{"formula": "RbRuCl6", "sg": "R-3m, #166", "case": "F substituting for Cl (F_Cl), on 1 of 24 sublattice sites", "xc": "HSE06", "theoretical widest gap near the Fermi level [eV]": 1.801, "theoretical gap between filled and empty levels [eV]": 1.801, "net spin moment of the cell [μB]": 0.000, "largest spin moment on one atom [μB]": 2.042}
{"formula": "InRhF6", "sg": "R-3, #148", "case": "Mn substituting for Rh (Mn_Rh), on 1 of 4 sublattice sites", "xc": "BEEF-vdW", "theoretical widest gap near the Fermi level [eV]": 1.099, "theoretical gap between filled and empty levels [eV]": 0.000}
{"formula": "InGa6N7", "sg": "R3, #146", "xc": "HSE06", "theoretical widest gap near the Fermi level [eV]": 2.512, "theoretical gap between filled and empty levels [eV]": 2.512}
{"formula": "SrAl4O7", "sg": "C2/c, #15", "case": "Hg substituting for Al (Hg_Al) (site 1 of 2), on 1 of 16 sublattice sites", "xc": "TASK", "theoretical widest gap near the Fermi level [eV]": 4.723, "theoretical gap between filled and empty levels [eV]": 0.595, "experiment": "SrAl4O7 (C2/c): optical gap 5.11 eV (powder, doped with 15% Dy3+, combustion synthesis, UV absorption)"}
{"formula": "Zn2TiO4", "sg": "Fd-3m, #227", "case": "Li substituting for Zn (Li_Zn), on 1 of 8 sublattice sites", "xc": "WC", "remark": "doubtful: the moment doesn't fit the electron count, so bands are partly filled on this k-mesh", "theoretical widest gap near the Fermi level [eV]": 3.434, "theoretical gap between filled and empty levels [eV]": 0.000, "experiment": "undoped Zn2TiO4 (cubic inverse spinel, Fd-3m): optical gap 3.56 eV (direct Tauc plot, phase assigned within multiphase powder, diffuse reflectance Tauc plot)"}
{"formula": "Ga4AlN5", "sg": "Imm2", "xc": "PBEsol+D3(BJ)", "theoretical widest gap near the Fermi level [eV]": 2.104, "theoretical gap between filled and empty levels [eV]": 2.104, "experiment": "Al0.2Ga0.8N (alloy, P63mc): optical gap 3.88 eV (film, n-type, on sapphire, from transmission cut-off near 320 nm, nominal composition, optical transmission)"}
{"formula": "MoTe2", "case": "Al substituting for Mo (Al_Mo) in a sheet, on 1 of 12 sublattice sites", "xc": "r2SCAN+D3(BJ)-ATM", "theoretical widest gap near the Fermi level [eV]": 0.224, "theoretical gap between filled and empty levels [eV]": 0.224}
{"formula": "Zr6PS9Te2", "case": "2D sheet, well-separated dopants", "xc": "optPBE-vdW", "theoretical widest gap near the Fermi level [eV]": 0.797, "theoretical gap between filled and empty levels [eV]": 0.797}
{"formula": "RbK2IrH6", "sg": "Fm-3m, #225", "case": "neutral vacancy on the H sublattice (V_H), 30-atom supercell", "xc": "LDA", "remark": "doubtful: the moment doesn't fit the electron count, so bands are partly filled on this k-mesh", "theoretical widest gap near the Fermi level [eV]": 0.892, "theoretical gap between filled and empty levels [eV]": 0.000}
{"formula": "BiSbTe3", "case": "2D sheet", "xc": "PBEsol", "theoretical widest gap near the Fermi level [eV]": 0.758, "theoretical gap between filled and empty levels [eV]": 0.758}
{"formula": "Cs2VBr6", "sg": "Fm-3m, #225", "case": "Pb substituting for vanadium (Pb_V), on 1 of 4 sublattice sites", "xc": "N12-SX", "remark": "doubtful", "theoretical widest gap near the Fermi level [eV]": 1.399, "theoretical gap between filled and empty levels [eV]": 1.399}
{"formula": "NaAlSe2", "sg": "I-42d, #122", "xc": "PBEsol+SOC", "theoretical widest gap near the Fermi level [eV]": 2.537, "theoretical gap between filled and empty levels [eV]": 2.537}
{"formula": "ZrSi2O6", "sg": "C2/c", "xc": "r2SCAN+D3(BJ)", "theoretical widest gap near the Fermi level [eV]": 5.588, "theoretical gap between filled and empty levels [eV]": 5.588}
{"formula": "Bi2Se2Te", "case": "2D sheet", "xc": "HSE06", "theoretical widest gap near the Fermi level [eV]": 1.387, "theoretical gap between filled and empty levels [eV]": 1.387}
{"formula": "TlCdCl3", "sg": "Imma, #74", "xc": "r2SCAN0", "theoretical widest gap near the Fermi level [eV]": 4.630, "theoretical gap between filled and empty levels [eV]": 4.630}
{"formula": "SnGeSi4N8", "sg": "Pm", "case": "neutral N vacancy (site 7 of 8), 28-atom cell", "xc": "PBEsol", "theoretical widest gap near the Fermi level [eV]": 1.494, "theoretical gap between filled and empty levels [eV]": 0.000}
{"formula": "Zn3Se2Te", "sg": "P3m1, #156", "xc": "DD-PBE0", "theoretical widest gap near the Fermi level [eV]": 1.387, "theoretical gap between filled and empty levels [eV]": 1.387}
{"formula": "Ba2SrTi3O9", "sg": "Cm, #8", "xc": "GW (G₀W₀@PBE)", "theoretical widest gap near the Fermi level [eV]": 3.700, "theoretical gap between filled and empty levels [eV]": 3.700}
{"formula": "Cd3Zn3S2Se4", "sg": "Cm, #8", "xc": "HSE06", "theoretical widest gap near the Fermi level [eV]": 2.027, "theoretical gap between filled and empty levels [eV]": 2.027}
{"formula": "CdHg2S3", "sg": "Cmc21, #36", "case": "Cu substituting for Hg (Cu_Hg), on 1 of 12 sublattice sites", "xc": "HISS", "remark": "doubtful", "theoretical widest gap near the Fermi level [eV]": 0.703, "theoretical gap between filled and empty levels [eV]": 0.703, "net spin moment of the cell [μB]": 1}
{"formula": "ZnGeO3", "sg": "Pnma", "case": "Ga substituting for Ge, 1 in 8", "xc": "LDA", "theoretical widest gap near the Fermi level [eV]": 2.146, "theoretical gap between filled and empty levels [eV]": 0.000}
{"formula": "beta-SeO2", "case": "As substituting for Se (As_Se) (site 1 of 2), on 1 of 8 sublattice sites", "xc": "HSE06", "theoretical widest gap near the Fermi level [eV]": 2.754, "theoretical gap between filled and empty levels [eV]": 1.654, "net spin moment of the cell [μB]": 1, "largest spin moment on one atom [μB]": 0.259}
{"formula": "ordered Cs0.2Rb0.8F", "sg": "C2/m, #12", "xc": "r2SCAN", "theoretical widest gap near the Fermi level [eV]": 6.287, "theoretical gap between filled and empty levels [eV]": 6.287}
{"formula": "ordered Hf0.5Zr0.5O2", "sg": "I41md, #109", "case": "neutral antisite Zr on the Hf sublattice (Zr_Hf), 24-atom supercell", "xc": "DSH", "theoretical widest gap near the Fermi level [eV]": 6.923, "theoretical gap between filled and empty levels [eV]": 6.923}
{"formula": "cotunnite-type CaF2", "xc": "PBEsol+D3(BJ)", "theoretical widest gap near the Fermi level [eV]": 7.452, "theoretical gap between filled and empty levels [eV]": 7.452, "experiment": "CaF2 (Fm-3m): band gap 12.0 eV (approximate value)"}
{"formula": "InAl5Sb6", "sg": "Pm, #6", "xc": "PBEsol", "theoretical widest gap near the Fermi level [eV]": 0.974, "theoretical gap between filled and empty levels [eV]": 0.974}
{"formula": "Ba2Ca2As2O", "sg": "I4/mmm", "xc": "optB88-vdW", "theoretical widest gap near the Fermi level [eV]": 0.528, "theoretical gap between filled and empty levels [eV]": 0.528}
{"formula": "Na2TiGeO5", "sg": "P4/nmm, #129", "case": "In substituting for Ge (In_Ge), on 1 of 4 sublattice sites", "xc": "HSE06", "theoretical widest gap near the Fermi level [eV]": 4.819, "theoretical gap between filled and empty levels [eV]": 0.000, "net spin moment of the cell [μB]": 1, "largest spin moment on one atom [μB]": 0.113}
{"formula": "LaHfNO2", "sg": "I212121, #24", "case": "C substituting for N (C_N), on 1 of 6 sublattice sites", "xc": "HSE06", "theoretical widest gap near the Fermi level [eV]": 1.167, "theoretical gap between filled and empty levels [eV]": 1.082, "net spin moment of the cell [μB]": 1, "largest spin moment on one atom [μB]": 0.311, "experiment": "undoped LaHfNO2 (Pnma): band gap 3.35 eV"}
{"formula": "fergusonite LuNbO4", "xc": "r2SCAN", "theoretical widest gap near the Fermi level [eV]": 4.085, "theoretical gap between filled and empty levels [eV]": 4.085}
{"formula": "ordered Mg0.5Cd0.5Se", "sg": "Pmc21, #26", "xc": "PBEsol", "theoretical widest gap near the Fermi level [eV]": 1.504, "theoretical gap between filled and empty levels [eV]": 1.504}
{"formula": "hexagonal InGaO3", "xc": "HSE06", "theoretical widest gap near the Fermi level [eV]": 3.243, "theoretical gap between filled and empty levels [eV]": 3.243, "experiment": "InGaO3 (β-Ga2O3 type, C2/m): band gap 3.3 eV (approximate)"}